DFT results

Compound, Space group, System, Theory, Remark, Maximum zone-center phonon frequency (no LO-TO splitting) [cm⁻¹], experiment
cuprite-type Ag2O, -, -, LDA, without LO-TO splitting, 597, "highest zone-centre phonon 540 cm⁻¹ (powder, 300 K, far-infrared absorption)"
C2Ge2Si3Ta, Cm, -, PET-OMAD-S (machine-learned potential), without LO-TO splitting, 941, -
SiTa, Cmmm, -, PBE, without LO-TO splitting, 389, -
O4SiZn2, I4/mmm, -, MACE-MPA-0 (machine-learned potential), without LO-TO splitting, 819, -
AsGa2P, P-4m2, -, r2SCAN, without LO-TO splitting, 366, -
Ge5Si, Imm2, (001)-plane biaxial strain: +1%, PBEsol, without LO-TO splitting, 382, -
AlO4Ta, P-4m2, -, SevenNet-0 (machine-learned potential), without LO-TO splitting, 732, -
Au2Th, P6/mmm, pressure: 1.5 GPa, r2SCAN, without LO-TO splitting, 146, -
wurtzite InN, P6_3mc, under +0.75% shear between [11-20] and [0001], PBE+D3(BJ), without LO-TO splitting, 541, "InN (F-43m): highest zone-centre phonon 457 cm⁻¹ (film, Raman scattering)"
O3PbZr, P4mm, lattice parameters set to PbTiO3 values, PBEsol, without LO-TO splitting, 728, -
AlHf2KO6, Amm2, -, SevenNet-0 (machine-learned potential), without LO-TO splitting, 901, -
CaLa2Se4, I-42d, -, PBEsol, without LO-TO splitting, 184, -
GaKZn2, F-43m, -, PBEsol, without LO-TO splitting, 204, -
AgFeNdSi3, P-6m2, -, PET-OMat-S (machine-learned potential), without LO-TO splitting, 407, -
AlCo2Ni, Pmmm, -, PBE, without LO-TO splitting, 316, -
Ni3Sb, Pm-3m, -, PBE, without LO-TO splitting, 237, -
BN, P-6m2, +2% biaxial strain in the (0001) plane, optB88-vdW, without LO-TO splitting, 1254, "unstrained BN (hexagonal, P63/mmc): highest zone-centre phonon 1370 cm⁻¹ (Lorentz oscillator parameters from literature infrared data)"
AsIn2P, P-4m2, "uniaxial ε_[001] = +2%, ε⊥ = 0", LDA, without LO-TO splitting, 297, -
rock-salt TiN, Fm-3m, +2% uniaxial strain along [001], GFN1-xTB (tight binding), without LO-TO splitting, 302, -
CrMo7N8, Pmm2, -, MACE-MPA-0 (machine-learned potential), without LO-TO splitting, 659, -
HfSSe, P3m1, (0001)-plane biaxial strain: +0.5%, LDA, without LO-TO splitting, 302, -
purple plague (AuAl2), Fm-3m, -, r2SCAN, without LO-TO splitting, 264, -
Ag7Li, Fm-3m, -, PBEsol, without LO-TO splitting, 318, -
Cd2HgS6Zn3, P3m1, -, Stillinger-Weber (force field), without LO-TO splitting, 451, -